Calculated properties

When TbCuZn2 (space group Cmcm) is calculated with r²SCAN, the density is 8.50 g/cm³.
We ran HSE06+D3 on SbOF (space group Pbca) and found that its calculated least direct gap is 4.41 eV, its calculated band gap with spin-orbit coupling is 4.38 eV, its density is 5.39 g/cm³ and its energy above competing phases is -8 meV/atom.
We ran r²SCAN on Nb₃ScNa₆Si₆O₂₄ (space group P1, no. 1) and found that its formation energy is -2.85 eV/atom.
In the lab, MnSeO3 (Pnma) shows an ordered moment of 4.64 μB (for Mn, 2.6 K, neutron powder diffraction). We ran r²SCANh on MnSeO₃ (space group Pnma, no. 62) and found that its largest atomic moment is 4.26 μB, its magnetisation is 0.00 T and its lead of parallel spins over the best other order is -18 meV per magnetic atom.
We ran r²SCAN+U on CoSm₂BaO₅ (013) (space group Immm, no. 71) and found that its adsorption energy of NH3 on a metal or metalloid ion is -0.79 eV.
When MoPt₈Ba₈Te₇O₄₈ (space group P312, no. 149) is calculated with r²SCANh, the formation energy is -1.59 eV/atom.
We ran RPBE on InZr₃N (130) (space group Cmcm, no. 63) and found that its adsorption energy of N by RPBE is -2.46 eV.
When UO₂(C₃H₁₂N₂)(SO₄)₂·H₂O (space group P2/c, no. 13) is calculated with r²SCAN+rVV10, the magnetic moment is 0.00 μB/atom.